Computed values

According to DFT (r2SCAN), Nb4NiB in P4/mcc has a calculated E_gap of 0.00 eV.
According to DD-r²SCANH with spin-orbit coupling, TiW2O8 in P2/c has a calculated E_gap of 4.14 eV.
At the hybrid DFT (HSE06) level, Ag2CdSiSe4 in Pmn21 shows a calculated E_gap of 1.45 eV.
According to GW (G0W0@r²SCAN), LuInO3 in P63cm (start: r²SCAN) has a calculated E_gap of 3.76 eV.
According to hybrid DFT (HSE06), La3InTe6 in P21212 has a calculated E_gap of 0.83 eV.
According to hybrid DFT (HSE06), InGa7N8 in Cm has a calculated E_gap of 2.67 eV.
At the r²SCAN+rVV10 level, La3Pd2Tl3 in P-62m shows a calculated E_gap of 0.00 eV.
At the DFT (r2SCAN) level, La2NiBi4 in P-4m2 shows a calculated E_gap of 0.00 eV.
According to hybrid DFT (HSE06), half-Heusler ScRhTe has a calculated E_gap of 1.07 eV.
At the hybrid DFT (HSE06) level, Na3GaSe3 in P21/c shows a calculated E_gap of 3.23 eV.
At the DFT (r2SCAN) level, Gadox (Gd2O2S) shows a calculated E_gap of 3.26 eV. As measured, it has an optical gap of 4.6 eV (roughly, at an unstated temperature).
At the hybrid DFT (HSE06) level, Tl2GeF6 in P-3m1 shows a calculated E_gap of 6.02 eV.
According to GW (G0W0@HSE06), AgIn3As2Se2 in P-4m2 (start: HSE06) has a calculated E_gap of 0.59 eV.
At the DFT (r2SCAN) level, Li24AgNb7O32 in R3m shows a calculated E_gap of 1.65 eV.
According to r²SCAN+rVV10, CaFeC in P4/nmm has a calculated E_gap of 0.00 eV.
According to DD-RSH-CAM with spin-orbit coupling, La3ScO6 in Ia-3 has a calculated E_gap of 5.07 eV.
At the HSEsol level, BaMg8Hg16Cd7S32 in I-42m shows a calculated E_gap of 1.68 eV.
According to HSEsol, NaCuO2 in C2/m has a calculated E_gap of 2.57 eV.
According to hybrid DFT (HSE06), CuMg2InSe4 in I-42m has a calculated E_gap of 1.91 eV.
At the DFT (r2SCAN) level, Hf2ZrN in R-3m shows a calculated E_gap of 0.00 eV.
At the r²SCANh level, Sc16Mo7PoO48 in Fmmm shows a calculated E_gap of 2.64 eV.
According to hybrid DFT (HSE06), HgGeN2 in Pna21 has a calculated E_gap of 1.20 eV.
At the an optimally tuned hybrid with spin-orbit coupling level, Sr2CdAs2 in Cmc21 shows a calculated E_gap of 1.30 eV.
At the DD-r²SCANH with spin-orbit coupling level, half-Heusler TiPdSn in F-43m shows a calculated E_gap of 0.71 eV.